| Formula | Space group | System | Functional | Result | expt. |
|---|---|---|---|---|---|
| Gd12CuIn3O24 | R-3 | (12-32) facet | r2SCAN | γ_surf 1.5 J m-2 | - |
| Mg2AlGe2P5 | C222_1 | - | r²SCAN's harmonic phonons, and in part a learned potential's expansion of a structure that it relaxed and DFT didn't | band gap shift due to zero-point motion, with phonons from r2SCAN -89 meV; zero-point plus thermal band-gap renormalisation at 300 K (r²SCAN phonons) -158 meV; temperature coefficient of the bandgap dE_g/dT around 300 K using r2SCAN phonons -0.364 meV/K | - |
| SeO2 | P2_1 | - | r²SCAN+rVV10 | self-trapping energy for holes 0.42 eV; self-trapped hole level depth 1.79 eV | - |
| BaLa2O4 | Fd-3m | H at an interstitial site (H_i) | derived from HSE06, and from the study of a defect (r²SCAN, against HSE06's band edges) | H⁺ formation energy at the hydrogen donor level 1.63 eV | - |
| MgB2C2 | R-3c | (0001) facet | r2SCAN | electron work function 3.1 eV | - |
| Rb6OCl4 | R-3c | - | r2SCAN | average volume per atom 33 Å^3/atom | - |
| Li2ZrSnS4 | P2/c | (10-1) facet | r²SCAN+D3 | γ_surf 0.5 J m-2 | - |
| Be3WN4 | I-42m | - | G0W0 with spin-orbit coupling | computed band gap E_g 4.6 eV | - |
| Mg3Hg4Cd8InS16 | P-4m2 | - | HSEsol | ΔE_f -0.8 eV atom⁻¹ | - |
| BSe | R-3m | - | vdW-DF-cx | magnetic moment 0.0 μB per atom | - |
| V2O5 | C2/m | - | DD-RSH-CAM | computed band gap E_g 3.3 eV | V2O5 (orthorhombic layered (Pmmn)): optical gap 2.3 eV (single crystal, 300 K, transmission EELS) |
| Mg2Fe3Ni9P7 | P-6 | - | r2SCAN | shear modulus G 64 GPa; modulus of elasticity 169 GPa | - |